DFT results

Crystal & Space group & experiment & Theory & Calculated smallest direct gap [eV] \\
\hline
HfS$_{3}$ & P2$_{1}$/m, no. 11 & HfS3 (monoclinic ZrSe3-type, P21/m): smallest direct gap = 2.3 eV (nanostructure, UV-vis-NIR absorption) & DD-RSH-CAM & 2.253 \\
Ag$_{2}$GeCdCl$_{6}$ & R3, no. 146 & - & DD-r2SCANH & 4.793 \\